DFT results

Task: estimate the MS-PBEl result for B19 TiAu [Pmma].
Answer: density of states N(E) averaged over approximately EF ± 0.2 eV 0.778 states/eV per atom, average Fermi velocity 3.454 10⁵ m/s, spin polarization near the Fermi level 18.25 % and max. atomic spin moment ms 0.826 Bohr magnetons
In the lab, it shows an ordered moment of 0.15 μB (for Ti, at 2 K, by neutron diffraction, on a polycrystal).